According to SCAN+rVV10, L10 titanium aluminide (-1% uniaxial strain along [001]) has a N(E) within ~0.2 eV of EF of 0.765 states/eV per atom, a ⟨vF⟩ of 4.148 10⁵ m/s, a total energy per atom referenced to zero strain of 0.916 meV/atom and a tension-positive uniaxial stress of -1.771 GPa.

At the GLLB-SC level, ZnMgO₂ [#12] (+3% biaxial strain in the (001) plane) shows a calculated minimum direct band gap of 3.752 eV. When ZnMgO2 (alloy, P63mc) is measured, the band gap is 4.5 eV (film).

At the GW (G₀W₀@PBE) level, gold [#229] shows a calculated electronic band gap of 0.00 eV. In experiments on Au (phase not stated), the band gap is 0 eV (a metal, no gap).

According to HISS, Fe₂CuIO₆ [#146] (remark: not the ground state) has a net magnetization of 1.00 Bohr magnetons per atom.

According to r²SCAN, Bi₂GdO₄Cl [#123] has a calculated electronic band gap of 1.55 eV. Experimentally, it has a band gap of 2.34 eV (powder, diffuse reflectance).

At the PET-OMat-S (machine-learned potential) level, In₂AgMnTe₄ [#121] (+1.5% biaxial strain in the (001) plane) shows a cell volume per atom of 35.5 Å3/atom.

At the PET-MAD-S 1.6+D3(BJ) (machine-learned potential) level, HgZn₄SeTe₄ [#1] (+0.8% biaxial strain in the (001) plane) shows a cell volume per atom of 28.2 Å3/atom.

At the evGW@r2SCAN level, Ge₃SiC₄ [#187] (+2% uniaxial strain along [11-20]) shows a calculated electronic band gap of 2.16 eV.